DFT results

r²SCAN predicts that a freestanding sheet of ordered Hf₀.₅Zr₀.₅PI₀.₇₅Cl₀.₂₅ has a calculated band gap of 1.4 eV.
r2SCAN+D3(BJ) gives Na2Li2Ba3SrH12 (P-4m2) a calculated band gap of 2.4 eV.
RPBE gives hexagonal FeRu₃ (#194) a calculated band gap of 0.0 eV.
WC predicts that a (100)-oriented MnP-type NiSi surface (#62) (7.7-Å-thick slab) has a calculated band gap of 0.0 eV. In the lab, bulk NiSi (Pnma) shows a band gap of 0 eV (metallic, no gap).
SCAN gives rock-salt HfN (#225) a calculated band gap of 0.0 eV. In the lab, it shows a band gap of 0 eV (a metal, no gap).
HSE06@PBE gives the (010) surface of SnGeSTe (Cm) (4.2 Å film) a calculated band gap of 1.7 eV.
LDA predicts that a (101)-oriented tetragonal BaNi₂P₂ surface (#139) (11.3-Å-thick slab) has a calculated band gap of 0.0 eV. In experiments on bulk BaNi2P2 (122 type, I4/mmm), the band gap is 0 eV (a metal, no gap).
r2SCAN0 predicts that K4MgNi3F12 (Im-3m) (remark: not the ground state) has a calculated band gap of 7.3 eV.
HSE06@PBE gives a (110)-oriented orthorhombic LaSO surface (#64) (8.0-Å-thick slab) a calculated band gap of 3.0 eV. In the lab, LaSO (Cmce) shows an optical gap of 2.56 eV (the onset of absorption within the sulphur pairs, at an unstated temperature, by diffuse reflectance, on a powder).
LDA predicts that monoclinic Mg₂SnO₂Se₂ (#8) has a calculated band gap of 0.0 eV.
GGA-PBEsol predicts that monoclinic ordered RbCuCl₁.₅Br₁.₅ (#8) has a calculated band gap of 0.0 eV.
LDA gives tetragonal K₂HgO₂ (#139) a calculated band gap of 2.1 eV.